DFT results

Compound  Space group  Case  Functional  Atomic volume [A^3/atom]  measured
Ag2Mo2O7  P-1  +1% biaxial strain in the (100) plane  r²SCAN  13.7  unstrained Ag2Mo2O7 (P-1): volume = 13.36 Å³/atom (diffraction)
YZrCo2  P4/mmm  -  HSE  18.5  -
NbTaCo3Ir  R3m  -  GGA-PBEsol  13.1  -
tetragonal Hf₂IrPtCu₂Al₂  P4̄m2, tetragonal  -  GGA-PBEsol  15.2  -